DFT results

Q: What does LDA give for a nanosheet of ordered HfTe0.5Se0.5S?
A: The electron band mass is 0.38 m₀.

Task: estimate the GFN1-xTB (tight binding) result for hcp Ag (P6_3/mmc) ((0001) plane strained biaxially by -1.2%).
Answer: strain energy 2.627 meV atom⁻¹ and avg. in-plane stress (+ = tension) -1.865 GPa

Task: estimate the PBEsol result for trigonal TaNbC (P3m1) (-1% [1-100] uniaxial strain).
Answer: average DOS within approximately ±0.2 eV of the Fermi level 0.302 states/eV per atom, mean carrier speed at the Fermi energy 3.207 10⁵ m/s, strain energy 1.697 meV atom⁻¹ and axial stress under uniaxial loading (tensile positive) -3.446 GPa

Q: What does PBEsol give for monoclinic Sr2TeSeO6 (Pm) (remark: doubtful)?
A: The electron band mass is 1.30 m₀.

Q: What does PBE give for orthorhombic MnFePtNi (Pmm2) (remark: doubtful)?
A: The cell volume per atom is 13.2 Å³/atom.

Task: estimate the AM05 result for Mn3Fe3GaBi (P-6m2) (-1% uniaxial strain along [0001]).
Answer: magnetic moment 1.50 μB/atom

Q: What does r2SCAN give for cubic Laves phase ZrMn2 (spins antiparallel between neighbouring (001) planes) (remark: doubtful: it includes the strain energy of another functional's geometry)?
A: The E − EFM (FM-initialized reference) is -129.8 meV per Mn atom.

Task: estimate the PBE result for orthorhombic Ga2S2Se (Imm2).
Answer: cell volume per atom 24.0 Å³/atom

Q: What does EAM (force field) give for orthorhombic CoCu2Al (Immm) ((001) plane strained biaxially by +1.5%)?
A: The strain energy is 3.610 meV atom⁻¹ and the avg. in-plane stress (+ = tension) is 2.910 GPa.

Task: estimate the r2SCAN result for a sheet of ReMoS4 (+1.6% uniaxial strain in its plane, at right angles to a shortest lattice vector, other dimensions held).
Answer: WF 4.66 eV

Task: estimate the GFN1-xTB (tight binding) result for hexagonal ordered W0.5Mo0.5S2 (P-6m2) (+2.25% equibiaxial strain in (0001), other strain components zero) (remark: doubtful: it relaxed to a cell whose proportions differ from the given one's by over 8%; without LO-TO splitting).
Answer: highest-frequency Γ mode without LO–TO splitting 429 cm⁻¹

Task: estimate the GFN1-xTB (tight binding) result for orthorhombic Ti4CN3 (Cmmm) (+2.4% [001] uniaxial strain).
Answer: cell volume per atom 9.5 Å³/atom

Task: estimate the PBEsol result for Cd2SSe (Cm).
Answer: direction-averaged hole mass mh (harmonic mean) 0.233 m₀

Q: What does PBE give for Ta3Ru5B2 (P4/mbm) (-3.6% uniaxial strain along [110], other dimensions held)?
A: The average DOS within approximately ±0.4 eV of the Fermi level is 0.268 states/eV per atom, the strain energy is 29.06 meV atom⁻¹ and the axial stress under uniaxial loading (tensile positive) is -19.84 GPa.

Q: What does PET-OMAD-S (machine-learned potential) give for In5AlN6 (Cm) (+2.25% uniaxial strain along [100])?
A: The strain energy is 3.624 meV atom⁻¹ and the axial stress under uniaxial loading (tensile positive) is 3.552 GPa.

Task: estimate the PBEsol result for a sheet of MnI2 (remark: not the ground state).
Answer: average nearest-neighbor distance ⟨dNN⟩ 2.866 Å, distance between the outermost atomic planes 3.282 Å, lattice constant a 4.070 Å and ⟨d⟩ from the Mn site to its 6 NNs 2.866 Å

Task: estimate the PBE result for ZrTi (Pm-3m).
Answer: average DOS within approximately ±0.2 eV of the Fermi level 2.193 states/eV per atom and mean carrier speed at the Fermi energy 3.033 10⁵ m/s

Task: estimate the PBE result for cubic YTiO3 (Pm-3m).
Answer: K0 188 GPa
Experiment gives YTiO3 (orthorhombic perovskite (GdFeO3 type), Pnma) a bulk modulus of 163 GPa (295 K, synchrotron powder XRD in diamond-anvil cell).

Q: What does optB88-vdW give for hexagonal WZrS4 (P-6m2) (remark: doubtful)?
A: The average DOS within approximately ±0.2 eV of the Fermi level is 0.189 states/eV per atom.

Q: What does HSE06@PBE give for orthorhombic HfGeO4 (Pmn2_1)?
A: The calculated VBM–CBM gap is 3.55 eV.

Q: What does PBE give for monoclinic K2Y2S3O (Pm)?
A: The direction-averaged hole mass mh (harmonic mean) is 0.670 m₀.

Q: What does LDA give for cubic Rb2SnF6 (Fm-3m) (remark: doubtful: it includes the strain energy of another functional's geometry)?
A: The formation energy from the elements is -2.91 eV per atom.

Q: What does PET-OMAD-S (machine-learned potential) give for BaSrTi2O6 (Fm-3m) (-1% uniaxial strain along [110])?
A: The strain energy is 1.064 meV atom⁻¹ and the axial stress under uniaxial loading (tensile positive) is -2.826 GPa.

Q: What does PBEsol give for a nanosheet of InBiPBr (lattice parameters set to InBiPCl values)?
A: The calculated VBM–CBM gap is 0.00 eV.